Computed values

ZrSi (F-43m); r²SCAN+rVV10; volume 28.1 Å³/atom [measured: ZrSi (Cmcm): volume = 17.49 Å³/atom (diffraction)]
InTe (Pm-3m); r²SCAN+rVV10; volume 28.1 Å³/atom [measured: InTe (Fm-3m): volume = 29.22 Å³/atom (diffraction)]
Lu2HfO5 (Cmc21); PBE0; volume 14.9 Å³/atom
CsIn(SeO3)Br2 (P-1); hybrid DFT (HSE06); volume 29.3 Å³/atom